First-principles data

When tetragonal ordered LiFeP0.5As0.5 (P4mm) (+2% biaxial strain in the (110) plane) is calculated with DFT (r2SCAN), the mean density of states in a window of roughly ±0.2 eV centred on EF is 0.520 states/eV per atom.
Experimentally, As2Ni (Pnnm) has a density of 6.97 g/cm³ (rammelsbergite, specific gravity of mineral) and a = 4.758, b = 5.795, c = 3.545 Å (powder, on the paper's own axes). We ran DFT (PBE) on β-As2Ni and found that its ρ is 6.910 g cm⁻³, its average nearest-neighbour interatomic distance is 2.366 Å, its lattice parameter a is 4.794 Å, its b-axis lattice constant is 5.831 Å, its cell parameter along the c axis is 3.585 Å and its Ni-site bond length averaged over the 6 nearest neighbours is 2.393 Å.
We ran PET-OMat-S (machine-learned potential) on trigonal ReS3TeW (P3m1) (remark: doubtful: it includes the strain energy of another functional's geometry) and found that its heat of formation is -0.30 eV per atom.
When monoclinic Pd2Sr2Zn (C2/c) is calculated with DFT (r2SCAN), the heat of formation is -0.61 eV per atom.
Experiment gives unstrained Cl2Fe (R-3m) an ordered moment of 4.2 μB (for Fe, 4.2 K). When rhombohedral Cl2Fe (R-3m) (+0.75% biaxial strain in the (0001) plane) is calculated with rev-vdW-DF2, the mean density of states in a window of roughly ±0.2 eV centred on EF is 0.838 states/eV per atom, the average electron speed at the Fermi level is 1.437 10⁵ m/s, the spin polarization near the Fermi level is -100 %, the max. atomic spin moment ms is 3.502 Bohr magnetons, the energy difference ΔE with respect to the unstrained lattice is 0.483 meV per atom and the average in-plane stress (tensile positive) is 0.648 GPa.
When Hf3ZrO8 (P-42m) (+2% biaxial strain in the (001) plane) is calculated with PET-MAD-S 1.6 (machine-learned potential), the average volume per atom is 11.5 Å³ per atom.
When tetragonal AuGaSeTe (P4/mmm) is calculated with DFT (PBEsol) (remark: doubtful), the mean density of states in a window of roughly ±0.2 eV centred on EF is 0.646 states/eV per atom.
We ran DFT (PBE) on tetragonal ordered Ta0.8Nb0.2C (I4/mmm) and found that its average volume per atom is 11.2 Å³ per atom.